ordered Mg0.25Cd0.375Zn0.375O (P3m1, No. 156); HSE06@PBE; computed band gap Eg 1.69 eV
CaCd2As2 (P-3m1, No. 164), at the lattice parameters of CaCd2P2; B3LYP; computed band gap Eg 1.77 eV
PbSnCO (R3m, No. 160); rev-vdW-DF2; V/N 19.2 A^3/atom
NiSi2 (Fm-3m); DFT (PBE); lowest q = 0 optical phonon frequency ν_opt (minus sign if imaginary) 299.2 1/cm
α′-Ag3In; DFT (PBE) (remark: doubtful); average DOS within approximately ±0.2 eV of the Fermi level 0.316 states/eV per atom; avg. Fermi velocity vF 11.80 10⁵ m/s
Th3Ge2 (P4/mbm), -2.25% biaxial strain in the (001) plane; WC; computed band gap Eg 0.00 eV
NaTmO2 (I41/amd, No. 141); DFT-LDA; net spin moment 0.50 μB/atom
NbSiC2 (P63mc); DFT-LDA (remark: without LO-TO splitting); highest-frequency Γ mode without LO–TO splitting 731 1/cm
MgS (P63mc, No. 186); r2SCAN meta-GGA; computed Eg (direct) 4.044 eV
ordered Hf0.5Ti0.5Sn0.5Si0.5O4 (I-4m2, No. 119), at 12 gigapascals; HSE06 hybrid DFT; computed band gap Eg 4.53 eV
NbSTe (P-3m1, No. 164), P3m1 atomic arrangement with 25% mixed pairs; DFT-LDA (remark: doubtful: it includes the strain energy of another functional's geometry); energy relative to the P-6m2 ordering with 30% unlike pairs -23.45 meV per atom
Co2Al5 (P63/mmc, No. 194), ε_biax = +2.4% in the (0001) plane; SCAN; average DOS within approximately ±0.4 eV of the Fermi level 0.278 states/eV per atom
Ta4C3N (Pm-3m, No. 221); DFT (PBE); lowest q = 0 optical phonon frequency ν_opt (minus sign if imaginary) 115.8 1/cm
Au (Fm-3m), +0.8% uniaxial strain along [001]; DFT (PBE); average DOS within approximately ±0.2 eV of the Fermi level 0.293 states/eV per atom; avg. Fermi velocity vF 13.28 10⁵ m/s; energy difference ΔE with respect to the unstrained lattice 0.126 meV per atom; σ_uniaxial (tensile > 0) 0.270 GPa
Ga3N2P (P3m1, No. 156); r2SCAN meta-GGA; ρ_calc 5.270 g cm⁻³; nearest-neighbor distance averaged over all atoms 2.027 Å; unit cell dimension a 3.400 Å; c 16.88 Å
marcasite-type RuAs2; DFT-LDA; V/N 16.6 A^3/atom; vs experiment: volume = 16.61 Å³/atom (diffraction)